Simulation summary

SevenNet-0 (machine-learned potential) predicts that trigonal Ce2GdO3 (P-3m1, No. 164) has a softest optical mode frequency at q = 0 (negative if unstable) of 89.53 1/cm. PET-OMAD-S (machine-learned potential) gives TaCo3 (R-3m) (+1.2% biaxial strain in the (0001) plane) a cell volume per atom of 11.7 Å³/atom. Measurements on unstrained TaCo3 (R-3m) find a volume of 12.21 Å³/atom (diffraction). PET-OMat-S (machine-learned potential) predicts that ScAlNb2O8 (C222) has a cell volume per atom of 12.8 Å³/atom. PET-MAD-S 1.6 (machine-learned potential) gives rhombohedral Hf2Ti3N5 (R-3m, No. 166) (-1% biaxial strain in the (0001) plane) a cell volume per atom of 10.3 Å³/atom. GGA-PBEsol gives a sheet of Ti2N2FBr (+1.5% biaxial strain in its plane) (remark: doubtful) a valence band maximum below the vacuum level of 6.61 eV. PET-OMAD-S (machine-learned potential) gives monoclinic InTeI (P2_1/c, No. 14) (remark: doubtful: it includes the strain energy of another functional's geometry) a ΔH_f of -0.46 eV per atom. WC gives orthorhombic bromine trifluoride (BrF3) (Cmc2_1, No. 36) an average electron effective mass of 1.47 m0. GGA-PBEsol gives wurtzite AlP (P63mc) (at 8 GPa) a cell volume per atom of 18.9 Å³/atom.